First-principles data

Compound & Symmetry & lab value & Theory & Atomic volume [Å3/atom] \\
\hline
KGdS$_2$ & R-3m & volume 26.20 Å³/atom (303 K, diffraction) & DFT-PBE & 27 \\
NiIr$_3$Si$_2$ & P-3m1 & - & DFT-r2SCAN & 13 \\